Calculated properties

crystal & symmetry & case & functional & result & expt. \\
\hline
monoclinic CsLiPdO2 & C2/m, No. 12 & - & HSE06 & theoretical smallest direct gap 2.431 eV; hole mass (harmonic mean over directions) 2.299 m_e & - \\
zinc telluride & - & under uniaxial strain of +1.5% in the [111] direction, other dimensions fixed & LDA+SOC & theoretical smallest direct gap 0.886 eV & unstrained ZnTe (F-43m): band gap = 2.39 eV (2 K) \\
CsPbTlCl6 & P312 & +2% biaxial strain in the (11-20) plane & r2SCAN & theoretical smallest direct gap 2.525 eV & - \\
tetragonal CsKH2I4 & I422, No. 97 & - & DD-RSH-CAM & theoretical smallest direct gap 5.966 eV & - \\
monoclinic yttrium(III) sulfide & C2/m, No. 12 & - & HSE06 & theoretical smallest direct gap 2.927 eV & Y2S3 (monoclinic, P21/m): band gap = 2.58 eV \\
NaLaAuBi & F-43m & - & HSEsol & theoretical smallest direct gap 0.564 eV & - \\
rhombohedral Ga2Al3P2As3 & R3m, No. 160 & in the In2Al3P2As3 lattice & PBEsol & theoretical smallest direct gap 0.761 eV & - \\
rhombohedral KCuCl2 & R-3m, No. 166 & - & B1WC & theoretical smallest direct gap 4.954 eV & - \\
indium(III) phosphide & - & -0.75% biaxial strain parallel to (110) & CAM-B3LYP & theoretical smallest direct gap 3.791 eV & unstrained InP (F-43m): band gap = 1.35 eV (300 K) \\
orthorhombic Li2GeSe3 & Imm2, No. 44 & - & HSE06 & theoretical smallest direct gap 1.610 eV & - \\
B2AsSb & R3m & - & SG4 & theoretical smallest direct gap 1.401 eV & - \\
tetragonal Ba3CaSe4 & P4/mmm, No. 123 & -1.5% uniaxial strain parallel to [110] & HSE06 & theoretical smallest direct gap 2.728 eV & - \\
trigonal lithium indium oxide & P3m1, No. 156 & - & B1WC & theoretical smallest direct gap 3.824 eV & - \\
tetragonal CaCu2SiS4 & I-42m, No. 121 & +1.6% uniaxial strain parallel to [100] & RS-DDH & theoretical smallest direct gap 3.401 eV & - \\
tetragonal HgBe4S5 & I-4m2, No. 119 & -1% uniaxial strain parallel to [110] & PBE0 & theoretical smallest direct gap 3.824 eV & - \\
cubic LiScNiGe & F-43m, No. 216 & - & WC & theoretical smallest direct gap 1.083 eV & - \\
trigonal LaCuS2 & P3m1, No. 156 & - & r2SCAN+SOC & theoretical smallest direct gap 2.162 eV & - \\
monoclinic Ba2Nb2O7 & C2/m, No. 12 & -3% uniaxial strain parallel to [010] & optB86b-vdW & theoretical smallest direct gap 4.332 eV & - \\
tetragonal SnGeO4 & I-4m2, No. 119 & -1% biaxial strain parallel to (001) & r2SCAN0 & theoretical smallest direct gap 4.994 eV & - \\
rhombohedral cadmium cyanamide & R-3m, No. 166 & - & DSH & theoretical smallest direct gap 4.546 eV & - \\
Li5HF4 & R-3m & +1% biaxial strain in the (0001) plane & HSE06 & theoretical smallest direct gap 7.039 eV & - \\
tetragonal PTO & P4mm, No. 99 & [110]–[001] shear strain: +1.5% & GLLB-SC & theoretical smallest direct gap 4.256 eV & - \\
gahnite (zinc aluminate) & - & - & r2SCAN & theoretical smallest direct gap 4.777 eV & - \\
B-type scandia & C2/m, No. 12 & -0.75% uniaxial strain parallel to [001] & HSE06 & theoretical smallest direct gap 5.532 eV & unstrained Sc2O3 (cubic, Ia-3): band gap = 6.0 eV \\
rhombohedral Ba2AuP & R-3m, No. 166 & - & GW (G₀W₀@r2SCAN) & theoretical smallest direct gap 1.237 eV & - \\
KInTe2 & I-4m2 & - & AK13 & theoretical smallest direct gap 1.893 eV & - \\
tetragonal Mg5ZnO6 & P4/mmm, No. 123 & under an applied pressure of 4.5 GPa & HSE06 & theoretical smallest direct gap 5.771 eV & - \\
half-Heusler TiIrAs & F-43m, No. 216 & - & B1WC & theoretical smallest direct gap 1.657 eV & - \\
monoclinic BaSrH3I & C2/m, No. 12 & - & LDA & theoretical smallest direct gap 1.800 eV & - \\
rhombohedral gallium(III) oxide & R-3, No. 148 & under an applied pressure of 9 GPa & HSE06 & theoretical smallest direct gap 5.220 eV & Ga2O3 (β, C2/m) at ambient pressure: smallest direct gap = 4.9 eV (ARPES) \\
zinc-blende GaSb & F-43m & -1% biaxial strain in the (001) plane & r2SCAN & theoretical smallest direct gap 0.461 eV & unstrained GaSb (F-43m): band gap = 0.8 eV (80 K, optical absorption edge) \\
trigonal Ca3STe2 & P-3m1, No. 164 & - & HISS & theoretical smallest direct gap 3.607 eV & - \\